Calculated properties

Y2NiCu3 (space group P21/m, no. 11) | PBEsol | incompressibility 99 GPa
NbVO5 (space group P4/n, no. 85) | r2SCAN+U+rVV10 | formation energy from the elements -2.6 eV per atom
KAuTe(11-24) slab (space group P63/mmc, no. 194) | r2SCAN | E_surf 0.2 J/m2
wurtz-stannite Ag2CdSiS4 | HSE06 | calculated lowest direct bandgap 2.24 eV | bandgap calculated with spin–orbit coupling (SOC) 2.23 eV; vs expt.: band gap = 2.56 eV (powder, diffuse reflectance)
Sr2IrAl (space group R3m, no. 160) | r2SCAN+rVV10 | net magnetization 0.0 μB per atom
Li4GaAl3O8 (space group R-3m, no. 166) | r2SCAN | incompressibility 152 GPa
ZnBe2O3 (space group Cmc21, no. 36) | r2SCAN | volume per atom 8 A^3/atom
Cd10TiGe4S20 (space group I-4, no. 82) | HSE06+D3 | bandgap calculated with spin–orbit coupling (SOC) 3.20 eV | density ρ 4.13 g/cc | signed distance to the hull of all other phases (positive above) 41 meV atom⁻¹
BeGa2GeAs4 (space group I-4, no. 82) | r2SCAN+rVV10 | density ρ 5.15 g/cc | signed distance to the hull of all other phases (positive above) 4 meV atom⁻¹ | cohesive energy (E_coh) 3.62 eV per atom
TiO2(HF)·H2O (space group P-1, no. 2) | r2SCAN+rVV10 | calculated VBM–CBM gap 3.4 eV
PbV2O7 (space group P63/m, no. 176) | r2SCAN+U | density ρ 3.96 g/cc | signed distance to the hull of all other phases (positive above) 32 meV atom⁻¹
Ti4Ru7As6 (space group Im-3m, no. 229) | r2SCAN | G-modulus 84 GPa | elastic modulus (E) 222 GPa
Pa4SeS (space group P4/nmm, no. 129) | r2SCAN+D4 | calculated VBM–CBM gap 0.0 eV
AgAu3Sc4O8 (space group R-3m, no. 166) | G0W0 with spin-orbit coupling | calculated VBM–CBM gap 3.3 eV
PbMg2O4 (space group P4122, no. 91) | r2SCAN | density ρ 6.20 g/cc | cohesive energy (E_coh) 4.62 eV per atom
Sc3BO2(11-20) slab (space group P63/mmc, no. 194) | r2SCAN (remark: perhaps lowered by a distortion) | E_surf 0.5 J/m2
Mg8Te7S (space group P-43m) | HSEsol | formation energy from the elements -1.1 eV per atom
Fe3Al2Si3O12 (space group Ia-3d) | HSE06 | calculated VBM–CBM gap 3.9 eV
Zr3SiB4 (space group P-6m2), element: Si | r2SCAN | specific surface energy of the easiest face in its most favourable termination 2.69 J/m2 | Φ (lowest-energy face, lowest-energy termination) 4.92 eV | Si fraction of the lowest-energy surface in top view 78 %
HfO2 (space group Pbca, no. 61), face: (4 1 1) | r2SCAN | A({411})/A_total from the Wulff construction 64 %
LaAgZn6Al4Ta4O24 (space group P23, no. 195) | r2SCAN | net magnetization 0.0 μB per atom
Cs8TlPb8Br23(010) slab (space group Cm, no. 8) | r2SCAN+rVV10 | E_surf 0.2 J/m2
LiAlC (space group P42/mmc, no. 131), no spin | r2SCAN | formation energy from the elements 0.0 eV per atom
Ba4Zn5As4O3 (space group Pmna, no. 53) | HSE06 | calculated lowest direct bandgap 0.90 eV